First-principles data

aurous sulfate (space group C222); DFT-r2SCAN; calculated band gap: 1.18 eV
silver copper selenide (space group Cmme); DFT-HSE06; calculated least direct gap: 2.14 eV; density: 5.68 g/cm³ [experimental value: AgCuSe (eucairite): density 7.7 g/cm³]
trisodium niobate (space group P1); r²SCAN, of the electrons alone, at long wavelengths; refractive index: 1.738; birefringence: 0.081
CaThBe2Si2 (space group P-3m1); DFT-r2SCAN; density: 5.02 g/cm³; energy above competing phases: 22 meV/atom; cohesive energy: 4.69 eV/atom; states at Fermi level: 0.25 per eV per atom
Zr3Ni3Sb4 (space group I-43d), element: Sb; r²SCAN+rVV10, harmonic; lowest optical phonon at Γ (negative if imaginary) by r2SCAN: 95 cm⁻¹; highest phonon at Γ without the LO shift by r2SCAN: 278 cm⁻¹; lowest phonon among the waves that double the cell (negative if imaginary) by r2SCAN: 65 cm⁻¹; most imaginary phonon (negative, or 0 if there is none) by r2SCAN: 0 cm⁻¹; top of the phonon spectrum by r2SCAN: 278 cm⁻¹; mean phonon frequency by r2SCAN: 161 cm⁻¹
aluminium tetraoxycarbide (space group Cm); DFT-r2SCAN; volume: 12.4 Å³/atom [experimental value: Al4CO4 (Cmc21): volume 12.46 Å³/atom (diffraction)]
K2UTiO6 (space group C2/m); DFT-HSE06; calculated band gap: 3.69 eV
Cd2OCl2 (space group Fddd); r²SCAN+rVV10; calculated least direct gap: 1.98 eV
LiCoP (space group P4/nmm); DFT-r2SCAN; volume: 13.1 Å³/atom
Hf3Mo3BeAs2 (space group P-62m); DFT-PBEsol; formation energy: -0.56 eV/atom
InAlO3 (space group P63/mmc); DFT-HSE06; calculated band gap: 4.11 eV
CaRhSn2 (space group Cmcm); DFT-r2SCAN; volume: 22.2 Å³/atom
Zr2CSb2 (space group P-3m1); r²SCAN+rVV10; volume: 21.4 Å³/atom
scheelite-type scandium orthovanadate (space group I41/a); DFT-r2SCAN; density: 4.25 g/cm³; energy above competing phases: 24 meV/atom; cohesive energy: 6.46 eV/atom [experimental value: ScVO4 (I41/amd): density 3600 kg/m³]
K2ZrAs2O6 (space group R-3m); DFT-HSE06; calculated band gap: 4.25 eV
YAgS2 (space group R-3m); r²SCAN+rVV10 (remark: without LO-TO splitting); highest zone-center phonon: 281 cm-1
Ag2ZnSnS4 (space group Pna21); r²SCAN+rVV10; volume: 22.6 Å³/atom
LiCa2Pt (space group Fm-3m); DFT-r2SCAN; volume: 22.9 Å³/atom
V3Re3OsSi (space group R-3m); PBEsol with the coupling to phonons; Sommerfeld coefficient γ: 9.38 mJ/(mol K²)
LiIrS2 (space group P-3m1), temperature: 300; Boltzmann equation in PET-MAD, on a structure that the potential relaxed and DFT didn't; share of the lattice thermal conductivity that is tunnelling between modes at 300 K by the Boltzmann equation in a learned potential: 1 %; share of the heat-carrying phonons' scattering that is by four-phonon collisions at 300 K by the Boltzmann equation in a learned potential: 5 %; free path beyond which half of the heat is carried at 300 K by the Boltzmann equation in a learned potential: 37.2 nm
BaRu2Sb2 (space group I4/mmm), compare: mixture; RPBE against the same mixture; energy in RPBE above the mixture of its competing phases: 60 meV per atom
ThIrB (space group P213); DFT-r2SCAN; formation energy: -0.69 eV/atom
Ca5(BO3)3F (space group Cm); DFT-r2SCAN; density: 2.91 g/cm³; energy above competing phases: 4 meV/atom; cohesive energy: 6.31 eV/atom
BaGa2H2 (space group P-3m1); r²SCAN+D3; volume: 17.1 Å³/atom [experimental value: volume 17.40 Å³/atom (diffraction)]
Pb2SeBr2 (space group P-3m1); r²SCAN+rVV10; density-of-states mass of the electrons: 0.43 mₑ; electron mass in the lightest direction: 0.23 mₑ; electron mass in the heaviest direction: 1.87 mₑ; electrons' distance to the next band at their edge: 1.49 eV; density-of-states mass of the holes: 0.60 mₑ; hole mass in the lightest direction: 0.53 mₑ
Pd3ZnIn2 (space group P4/mmm); DFT-r2SCAN; formation energy: -0.56 eV/atom
magnesium chlorite (space group P-1); r²SCAN+rVV10; calculated band gap: 2.83 eV
RbHClF (space group Pmn21); G0W0 from r²SCAN; least direct gap by G0W0 from r2SCAN: 8.99 eV; excess of the least direct gap over the band gap by G0W0 from r2SCAN: 0.00 eV
LiZrIr2 (space group P63/mmc); DFT-r2SCAN; volume: 16.3 Å³/atom
FrLaO2 (space group P3121); DFT-HSE06; calculated least direct gap: 3.28 eV; density: 5.91 g/cm³; energy above competing phases: 67 meV/atom
K2NaGaP2 (space group Ibam), gap: HSE06, wavelength: 589, thickness: 500; DFT-r2SCAN; calculated Kane energy of the transition across the least direct gap: 0.03 eV
Tl2ZrF6 (space group P-3m1); DFT-HSE06; calculated least direct gap: 6.24 eV